{"formula": "zinc-blende AlAs", "sg": "F-43m", "case": "(110) surface, 18.1 Å film", "xc": "MS2", "calculated band gap [eV]": 1.23, "experiment": "bulk AlAs (F-43m): band gap 2.16 eV (approximate)"}
{"formula": "MgCrO4", "sg": "Cmcm", "xc": "WC", "calculated band gap [eV]": 2.36}
{"formula": "vacancy-ordered double perovskite Rb2SnCl6", "sg": "Fm-3m", "xc": "HSE06@PBE", "calculated band gap [eV]": 3.80, "experiment": "optical gap 4.42 eV (powder, diffuse reflectance)"}
{"formula": "BN", "sg": "P-6m2", "case": "sheet, 4 layers", "xc": "HSE06", "calculated band gap [eV]": 5.67, "experiment": "BN (P-6m2): optical gap 5.83 eV (film, 1 layer, UV-vis absorption)"}
{"formula": "ZnCd3Se4", "sg": "Pc", "xc": "HSE06", "calculated band gap [eV]": 1.68}
{"formula": "BiNaS2(11-20)", "sg": "R-3m", "case": "8.0 Å slab", "xc": "HSE06", "calculated band gap [eV]": 2.55, "experiment": "BiNaS2 (alloy, Fm-3m): band gap 1.4 eV (nanostructure, optical absorption)"}
{"formula": "orthorhombic tridymite (SiO2)", "sg": "C222_1", "case": "(110) surface plane, 4.4 Å slab", "xc": "HSE06@PBE", "calculated band gap [eV]": 7.28, "experiment": "bulk SiO2 (phase not stated): band gap 8.8 eV"}
{"formula": "PbLiOI(010)", "sg": "C2/m", "case": "6.1 Å slab", "xc": "HSE06@PBE", "calculated band gap [eV]": 3.74}
{"formula": "Sr4As2O(100)", "sg": "I4/mmm", "case": "7.2 Å slab", "xc": "PBEsol", "calculated band gap [eV]": 0.00}
{"formula": "WAsBr", "sg": "P6_3mc", "case": "ultrathin sheet, 1L nanosheet", "xc": "r2SCAN+D3(BJ)", "calculated band gap [eV]": 0.96}
{"formula": "GaIn2NAs2", "sg": "Imm2", "xc": "PBEsol", "calculated band gap [eV]": 0.00}
{"formula": "Pb3STe2(100)", "sg": "I4/mmm", "case": "8.9 Å slab", "xc": "PBEsol", "calculated band gap [eV]": 0.69}